Q: What does PBEsol give for barium strontium niobium oxide (BaSr2Nb3O9) (P4/mmm) (under biaxial strain of -2.25% in the (001) plane)?
A: The atomic volume is 12.8 Å3/atom.

Task: estimate the PBE result for potassium niobium bismuth oxide (K2NbBiO6) (Fm-3m).
Answer: atomic volume 14.0 Å3/atom

Q: What does PBEsol give for Hf3Si3N8 (Pm)?
A: The atomic volume is 13.3 Å3/atom.

Q: What does r2SCAN give for niobium arsenide (I41md) (+3% [100] uniaxial strain)?
A: The atomic volume is 17.7 Å3/atom.
In the lab, unstrained NbAs (I41md) shows a volume of 17.39 Å³/atom (diffraction).